First-principles data

[DFT (PBEsol)] B19 TiPt, +3% uniaxial strain along [001]: volume per atom = 15 Å^3/atom [measured: unstrained TiPt (Pm-3m): volume 16.26 Å³/atom (diffraction)]
[WC] SrPdH₆ (R-3m), -0.75% uniaxial strain along [0001]: volume per atom = 10 Å^3/atom
[hybrid DFT (HSE06)] LaYGaSn (Amm2): minimum optical phonon frequency ω_min at the Γ point (imaginary modes negative) = 77.08 cm⁻¹
[DFT (r2SCAN)] Rb₂PdBr₄ (I4/mmm): static k value = 5
[PET-OMAD-S (machine-learned potential)] Ca₄MgTe₅ (R-3m): formation enthalpy = -1.5 eV per atom
[r²SCAN+D3(BJ)] As₄Se₃ (Pnma): lattice parameter along the a axis = 9.483 Å, b = 7.987 Å, unit-cell edge length c = 10.50 Å, ρ_calc = 4.481 g cm⁻³, average distance from each atom to its closest neighbor = 2.360 Å [measured: a = 9.46, b = 7.97, c = 10.47 Å (on the paper's own axes)]
[rVV10] Mo₂ZrS₃Te₃ (P3m1): volume per atom = 24 Å^3/atom
[DFT (LDA)] hcp Ti, +5.4% shear strain between [0001] and [11-20]: density of electronic states g(E) within roughly 0.2 eV on either side of the Fermi level = 1.264 states/eV per atom, Fermi velocity averaged over the Fermi surface = 2.464 10⁵ m/s, energy relative to the unstrained structure = 5.465 meV/atom, σ_shear = 1.775 GPa